Calculated properties

rSCAN predicts that vanadium monoxide (space group I4/mmm) (at 4 GPa) has an average volume per atom of 9.8 Å³ per atom. When VO (Fm-3m) at ambient pressure is measured, the volume is 8.74 Å³/atom (diffraction).
LDA predicts that HfZrNb2Se8 (space group Pmm2) (at 7.5 GPa) has an average volume per atom of 20.3 Å³ per atom.